Computed values

Mg1 Pt1 Sc1 (#107), lattice fixed to that of MgScNi
functional: r2SCAN+rVV10
theoretical band gap: 0.00 eV

LiK3S2 (P-4m2)
functional: MACE-MPA-0 (machine-learned potential)
volume: 29.9 Å³/atom

SrCaAl4O8 (Pm)
functional: HSE06
theoretical band gap: 6.65 eV

As4 In5 N1 (#44)
functional: GFN1-xTB (tight binding)
volume: 24.9 Å³/atom

Ba1 F6 Pd1 (#225)
functional: SevenNet-l3i5 (machine-learned potential)
remark: without LO-TO splitting
maximum zone-center phonon frequency (no LO-TO splitting): 632 cm-1

Ir2 Pd1 Zr1 (#123)
functional: PBEsol
bulk resistivity × MFP, directional mean: 9.166 10⁻¹⁶ Ω m²
product of resistivity and electron mean free path in the ab plane: 8.360 10⁻¹⁶ Ω m²
ρ0λ along c: 11.36 10⁻¹⁶ Ω m²
ν (Hill average): 0.272
longitudinal wave velocity of the polycrystalline aggregate: 5.339 km s⁻¹
polycrystalline transverse sound velocity: 2.989 km s⁻¹

C3 Ge2 Mo1 (#156), lattice fixed to that of MoSi2C3
functional: PET-OMat-S (machine-learned potential)
minimum optical phonon frequency ω_min at the Γ point (imaginary modes negative): 82.94 cm-1

beta-TeO3, at 2 GPa
functional: HSE06
theoretical smallest direct gap: 3.066 eV

Au2 Ca1 Y1 Zn2 (#12)
functional: HSE06
theoretical band gap: 0.00 eV

Al2 Co3 W1 (#123)
functional: r2SCAN
electronic DOS in a window of about ±0.2 eV centered on the Fermi energy: 0.395 states/eV per atom

TiPdCoGa (F-43m)
functional: RPA@PBEsol
remark: doubtful: it includes the strain energy of another functional's geometry
formation energy: -0.55 eV atom⁻¹

orthorhombic Ag3Sn, uniaxial [010] strain of -1.5%
functional: PBEsol
energy relative to the unstrained structure: 1.190 meV atom⁻¹
uniaxial tensile stress (negative in compression): -1.482 GPa

Cd1 Cu2 Ge1 Se3 Te1 (#8), uniaxial [010] strain of +0.5%
functional: LDA
energy relative to the unstrained structure: 0.130 meV atom⁻¹
uniaxial tensile stress (negative in compression): 0.331 GPa

Ca1 O1 S1 Zn1 (#186), uniaxial [11-20] strain of -1.5%
functional: r2SCAN
theoretical smallest direct gap: 3.357 eV
expt.: unstrained Ca1 O1 S1 Zn1 (P63mc): band gap = 3.7 eV (experimental value quoted from Sambrook et al. 2007)

Ni2 Rh1 Sc1 (#123)
functional: MS-B86bl
theoretical band gap: 0.00 eV

Ba1 Bi2 O6 (#162)
functional: PBEsol+D3(BJ)
minimum optical phonon frequency ω_min at the Γ point (imaginary modes negative): 76.46 cm-1